Computed values

orthorhombic NbTi3N4 in Cmmm, orthorhombic, same cell size and shape as HfTi3N4 by r²SCAN -> mean density of states in a window of roughly ±0.2 eV centred on EF 0.438 states/eV per atom
hexagonal Be in P63/mmc, hexagonal by PBEsol -> mean density of states in a window of roughly ±0.2 eV centred on EF 0.069 states/eV per atom, G_Hill 156.8 GPa, E_Hill 330.8 GPa, C11 308.8 GPa, C12 32.37 GPa, C13 13.24 GPa [experiment: shear modulus = 140 GPa (293 K), Young's modulus = 290 GPa (hcp, 298 K), C11 = 292 GPa (single crystal), C12 = 27.6 GPa (hexagonal, single crystal, 75 K), C13 = 14 GPa (hcp, single crystal, 298 K)]
W, +1% (111) biaxial strain by LDA -> mean density of states in a window of roughly ±0.2 eV centred on EF 0.472 states/eV per atom, average electron speed at the Fermi level 8.213 10⁵ m/s, ħω_p (directional average) 7.976 eV, ωp (basal plane) 7.931 eV, unscreened plasma frequency along c 8.064 eV, orientation-averaged ρλ product 7.645 10⁻¹⁶ Ω m² [experiment: W (Im-3m): product of resistivity and mean free path = 10.1 10⁻¹⁶ Ω m² (film, by Fuchs' model, Fuchs-Sondheimer fit of resistivity against thickness); unstrained W (Im-3m): plasma energy = 6.41 eV (Drude fit by eye to infrared optical constants), plasma energy = 7 eV (infrared surface-wave interferometry)]
cubic YCu in Pm-3m, cubic by revPBE -> mean density of states in a window of roughly ±0.2 eV centred on EF 0.600 states/eV per atom, average electron speed at the Fermi level 5.721 10⁵ m/s